{"formula": "Au3SiF7", "sg": "Cm, #8", "case": "on the lattice of Ag3SiF7", "xc": "PBEsol", "density of states within about 0.4 eV of the Fermi level [states/eV per atom]": 0.243}
{"formula": "LiCdGaTe3", "sg": "Cm, #8", "xc": "MACE-MPA-0 (machine-learned potential)", "remark": "without LO-TO splitting", "highest zone-center phonon frequency [cm-1]": 341}
{"formula": "nitrosyl chloride", "sg": "P2_1/c, #14", "case": "at 4 GPa", "xc": "rVV10", "lattice constant a [Å]": 5.787, "lattice constant b [Å]": 5.417, "lattice constant c [Å]": 7.422, "density [g/cm³]": 2.314, "mean distance to the nearest neighbour [Å]": 1.529, "shortest distance from N to its first shell of neighbours [Å]": 1.124}
{"formula": "Zn2SbBr", "sg": "I-42d", "xc": "HSE06", "calculated smallest direct gap [eV]": 1.840}
{"formula": "In2At3", "sg": "I4_1/amd, #141", "xc": "LDA", "volume [Å³/atom]": 38.0}
{"formula": "La2Zn2AsSbO2", "sg": "P4mm, #99", "case": "+0.8% biaxial strain in the (001) plane", "xc": "GAM", "lowest optical phonon at the zone centre (negative if imaginary) [cm⁻¹]": 38.14}
{"formula": "Pt4Pd6LiCu", "sg": "I4/mmm, #139", "xc": "LDA", "density of states within about 0.4 eV of the Fermi level [states/eV per atom]": 1.302}
{"formula": "Ga2NP", "sg": "R3m, #160", "case": "+2% uniaxial strain along [1-100], other dimensions held", "xc": "PBEsol", "mean distance to the nearest neighbour [Å]": 2.071, "shortest distance from P to its first shell of neighbours [Å]": 2.264, "longest distance from P to its first shell of neighbours [Å]": 2.354}
{"formula": "TiPtSTe3", "sg": "Pm, #6", "xc": "HSE12s", "calculated band gap [eV]": 0.00}
{"formula": "tin telluride", "sg": "P4_2/mmc, #131", "xc": "LDA", "density of states within about 0.2 eV of the Fermi level [states/eV per atom]": 0.631}
{"formula": "YIrCoSi2", "sg": "I-4m2, #119", "xc": "PET-OMat-S (machine-learned potential)", "lowest optical phonon at the zone centre (negative if imaginary) [cm⁻¹]": 138.8}
{"formula": "NbRh4Al5", "sg": "P4/mmm, #123", "xc": "MACE-MPA-0 (machine-learned potential)", "bulk modulus [GPa]": 189}
{"formula": "HfTi3Ru2Pt2Sb4", "sg": "C2", "xc": "HSE06", "formation energy [eV/atom]": -0.97}
{"formula": "ScCo4Zn", "sg": "F-43m", "case": "+1.5% uniaxial strain along [111]", "xc": "PET-OMat-S (machine-learned potential)", "remark": "without LO-TO splitting", "highest zone-center phonon frequency [cm-1]": 340}
{"formula": "Mg4Cd3O7", "sg": "I4/mmm, #139", "xc": "PBEsol", "calculated band gap [eV]": 0.32}
{"formula": "KBaP", "sg": "F-43m, #216", "xc": "PET-OMat-S (machine-learned potential)", "formation energy [eV/atom]": -0.68}
{"formula": "aluminum antimonide", "sg": "P4_2/mnm, #136", "xc": "HISS", "remark": "without LO-TO splitting", "highest zone-center phonon frequency [cm-1]": 344, "observed": "AlSb (F-43m): highest zone-centre phonon = 319 cm⁻¹ (infrared reststrahlen reflectivity)"}
{"formula": "HfRh2Zn", "sg": "I4/mmm, #139", "case": "on the lattice of TaRh2Zn", "xc": "PET-OMat-S (machine-learned potential)", "lowest optical phonon at the zone centre (negative if imaginary) [cm⁻¹]": 138.9}
{"formula": "Rb2PdAuF6", "sg": "Fm-3m", "xc": "HSE06", "remark": "doubtful: a missing or small moment may come from starting with too little spin, or none", "density of states within about 0.2 eV of the Fermi level [states/eV per atom]": 0.233}
{"formula": "ZrIr", "sg": "Cmcm", "xc": "r2SCAN", "volume [Å³/atom]": 17.7, "observed": "ZrIr (Pm-3m): volume = 18.26 Å³/atom (diffraction)"}
{"formula": "MoS3", "sg": "Imma", "xc": "r2SCAN", "density of states within about 0.4 eV of the Fermi level [states/eV per atom]": 0.617}
{"formula": "HgGaBr4", "sg": "P-1, #2", "case": "at 6 GPa", "xc": "HSE06+D3(BJ)", "remark": "without LO-TO splitting", "highest zone-center phonon frequency [cm-1]": 317}
{"formula": "Cd3Zn4Se7", "sg": "R3m, #160", "xc": "SevenNet-l3i5 (machine-learned potential)", "elastic constant C44 [GPa]": 14.42, "Poisson's ratio (Hill average)": 0.346, "longitudinal speed of sound in a polycrystal [km/s]": 3.732, "transverse speed of sound in a polycrystal [km/s]": 1.811, "elastic Debye temperature [K]": 203.9}
{"formula": "V2Pd2C", "sg": "R-3m", "xc": "PBEsol", "density of states within about 0.2 eV of the Fermi level [states/eV per atom]": 1.003, "shear modulus (Hill average) [GPa]": 83.13, "Young's modulus (Hill average) [GPa]": 220.9, "elastic constant C11 [GPa]": 325.2, "elastic constant C12 [GPa]": 153.3, "elastic constant C13 [GPa]": 149.9}